[DD-RSH-CAM] Be3ZnSe4 (space group P-43m), at 5 GPa: calculated bandgap energy = 3.89 eV
[DFT-PBEsol] MgMoO4 (space group C2/c): cell volume per atom = 11.3 Å3/atom; vs expt.: MgMoO4 (C2/m): volume = 13.23 Å³/atom (293 K, diffraction)